[PBEsol+DMFT] NaScMnCl₆ (space group P312): calculated band-gap energy = 3.32 eV
[SevenNet-0 (machine-learned potential)] MnS (space group Cmc2₁) (remark: doubtful): atomic volume = 22.6 Å3/atom; vs expt.: MnS (F-43m): volume 21.95 Å³/atom (diffraction)
[DFT-r2SCAN] Cu₂MgSiSeTe₃ (space group Cm): E_f = -0.40 eV per atom
[N12] Cu₂CdTiS₄ (space group I4̄2m): G_VRH = 21.15 GPa, VRH-averaged elastic modulus E = 58.10 GPa, c11 = 96.78 GPa, c12 = 68.58 GPa, c13 = 66.49 GPa
[HSE06+BSE] CsLiZnSe2 (space group I-4m2): BSE refractive index at 589 nm = 2.552
[PET-MAD-S 1.6 (machine-learned potential)] LiMg₃La₂Pd₄ (space group C222): bulk elastic modulus = 69 GPa
[ωB97X] InAlP2 (space group P-4m2), +2% biaxial strain in the (001) plane: calculated band-gap energy = 6.71 eV; vs expt.: Al0.5In0.5P (alloy, F-43m): smallest direct gap 2.69 eV (film, 5 K)
[DFT-PBEsol] MoRuIrO6 (space group P3m1): shear sound speed (polycrystalline) = 3.223 km s⁻¹, Debye temperature from elastic wave velocities = 509.2 K
[DFT (LDA)] MgTiAuLi (space group F4̄3m): average electron effective mass = 0.99 m_e
[PET-OMat-S (machine-learned potential)] ZrNiCuZn (space group F4̄3m) (remark: without LO-TO splitting): top zone-centre optical mode = 217 cm⁻¹
[r2SCAN+SOC] Ta₂TiMoSi₄ (space group Pmm2): near-Fermi-level density of states (DOS, window half-width ≈ 0.2 eV) = 0.421 states/eV per atom
[CAM-B3LYP] AgBiF₄ (space group I4₁/amd), +1.6% biaxial strain in the (001) plane: atomic volume = 15.7 Å3/atom
[r2SCAN+D3(BJ)-ATM] CaHgO₂ (space group P6₃/mmc): E_f = -1.95 eV per atom
[DFT-HSE06] InGa₂N₂As (space group Imm2): shear sound speed (polycrystalline) = 2.920 km s⁻¹, Debye temperature from elastic wave velocities = 386.5 K
[DFT-PBEsol] RhNiZn₂ (space group P4/mmm): bulk elastic modulus = 187 GPa
[r2SCAN+D3(BJ)] BaMgB2O5 (space group C2): atomic volume = 12.9 Å3/atom